Crystal; Space group; Functional; Cell volume per atom [Å³/atom]; experiment
ordered Mg₀.₅Cd₀.₅Te; #115; hybrid DFT (HSE06); 34.7; -
TlHgSbTe3; Cmc21; r²SCAN+rVV10; 32.1; -
KIr4B4; P42/n; DFT (r2SCAN); 12.9; -
tungsten disulphide; #166; r²SCAN+rVV10; 19.0; WS2 (R3m): volume = 17.74 Å³/atom (diffraction)
bismuth trichloride; #36; r²SCAN+D4; 26.6; BiCl3 (Pna21): volume = 27.58 Å³/atom (diffraction)
MnCr₂SbO₈; #44; r²SCAN+U; 10.1; -
CsSn2I5; Cmmm; r²SCAN+rVV10; 44.2; -
CuSiO3; Pmma; vdW-DF3-opt2; 11.6; CuSiO3 (R-3): volume = 15.50 Å³/atom (diffraction)
Cs2AcBr5; P21/m; r²SCAN+rVV10; 43.0; -
KSO₄; #2; r²SCAN+rVV10; 14.4; volume = 14.60 Å³/atom (diffraction)
Ni₂MnO₃; #164; r²SCAN+U; 9.7; -
Rb₂MgHgF₆; #225; DFT (r2SCAN); 15.7; -
CrRuF₈; #2; r²SCAN+rVV10; 11.9; -
Rh₂PdH₅; #156; DFT (r2SCAN); 7.4; -
Lu₂MgHfO₆; #14; r²SCANh; 11.7; -
NbBS; #187; r²SCAN+rVV10; 14.8; -
Na₂VIO₇; #2; r²SCAN+U; 12.8; -
Cs₃AuSn₂Sb₂; #35; DFT (r2SCAN); 50.6; -
Ba₂AsF; #166; r²SCAN+rVV10; 29.1; -
Ba2AuH3; P-3m1; hybrid DFT (HSE06); 22.1; -
BaAg₂Sn₂; #139; DFT-PBE; 27.7; volume = 26.26 Å³/atom (diffraction)
Tl₄MoO₅; #82; DFT (r2SCAN); 24.5; -
vanadium(III) bromide; #193; r²SCAN+U+rVV10; 28.3; -
Cs₂As₃; #69; r²SCAN+rVV10; 38.9; -
KCu₃S₂; #164; DFT-PBE; 24.7; KCu3S2 (C2/m): volume = 18.23 Å³/atom (diffraction)
Rb3InP2; Ibam; DFT (r2SCAN); 34.7; -
CaFe₃O₆; #15; DFT (r2SCAN); 11.8; -
Fe₃O₅; #15; r²SCAN+U; 10.1; -
EuPtGe₃; #107; DFT (r2SCAN); 20.1; volume = 20.05 Å³/atom (293 K, diffraction)
PbCdTeO₆; #102; r²SCAN+rVV10; 13.0; -
C2N2S2; P21212; r²SCAN+D4; 20.4; -
KB₂PO₆; #43; DFT (r2SCAN); 10.9; -